As measured, SnSe2 (P-3m1) has a band gap of 1.0 eV (n-type).
Q: What does B3LYP give for Pd substituting for Sn in 1T-SnSe2 (P-3m1) (1 in 9)?
A: The computed maximum bandgap in the neighbourhood of the Fermi energy is 1.766 eV and the computed E_LUMO − E_HOMO is 1.766 eV.

In the lab, undoped AlAgO2 (Pna21) shows a band gap of 2.83 eV.
Q: What does DFT (PBEsol) give for Na at the Ag position (NaAg) in orthorhombic AlAgO2 (sublattice concentration 1/8)?
A: The computed maximum bandgap in the neighbourhood of the Fermi energy is 0.886 eV and the computed E_LUMO − E_HOMO is 0.886 eV.

Q: What does PBE0 give for Se at the Br position (SeBr) (4-fold site) in CsBr3 (No. 62) (sublattice concentration 1/24)?
A: The computed maximum bandgap in the neighbourhood of the Fermi energy is 2.611 eV, the computed E_LUMO − E_HOMO is 2.611 eV, the cell spin magnetic moment is 1 μB and the largest on-site spin moment is 0.372 μB.

Q: What does HSE12 give for UNa2F6 (No. 150) (remark: doubtful)?
A: The computed maximum bandgap in the neighbourhood of the Fermi energy is 4.400 eV.

Task: estimate the MGGAC result for Cl substituting for S in IrGaS (Pmn21) (1 in 8).
Answer: computed maximum bandgap in the neighbourhood of the Fermi energy 0.304 eV and computed E_LUMO − E_HOMO 0.000 eV

Q: What does hybrid DFT (HSE06) give for AlGaInSb3 (No. 3)?
A: The computed maximum bandgap in the neighbourhood of the Fermi energy is 0.916 eV and the computed E_LUMO − E_HOMO is 0.916 eV.

Task: estimate the HSEsol result for a neutral Te vacancy (VTe) (next to 3 Sb) in a sheet of ScSbSe2Te (30-atom supercell).
Answer: computed maximum bandgap in the neighbourhood of the Fermi energy 0.641 eV and computed E_LUMO − E_HOMO 0.641 eV

Task: estimate the PBE0 result for a neutral H vacancy in KCuH2 (I-42d) (32-atom cell) (remark: doubtful).
Answer: computed maximum bandgap in the neighbourhood of the Fermi energy 1.512 eV

Q: What does B3PW91 give for a neutral Zn-on-Mg antisite (site 1 of 2) in Mg2CdZn5O8 (P3m1) (48-atom cell)?
A: The computed maximum bandgap in the neighbourhood of the Fermi energy is 2.103 eV and the computed E_LUMO − E_HOMO is 2.103 eV.

Task: estimate the DFT-LDA result for O at the F position (OF) in HgScRbF6 (No. 149) (with 5.56% oxygen) (remark: doubtful).
Answer: computed maximum bandgap in the neighbourhood of the Fermi energy 2.840 eV

Task: estimate the DFT (r2SCAN) result for W at the Si position (WSi) in tetragonal SiS2 (sublattice concentration 1/8).
Answer: computed maximum bandgap in the neighbourhood of the Fermi energy 1.801 eV and computed E_LUMO − E_HOMO 0.427 eV

Q: What does hybrid DFT (HSE06) give for Ga at the In position (GaIn) in InK3P2 (No. 72) (with 8.33% gallium)?
A: The computed maximum bandgap in the neighbourhood of the Fermi energy is 1.494 eV and the computed E_LUMO − E_HOMO is 1.494 eV.